Calculated properties

1. ZrO<sub>2</sub> in Pnma: HSE06 calculated min. direct gap 5.77 eV [expt.: ZrO2 (monoclinic, P21/c): smallest direct gap 5.3 eV (electron energy loss spectroscopy)]
2. SO<sub>3</sub> in Cc: r²SCAN+rVV10 compression modulus 21 GPa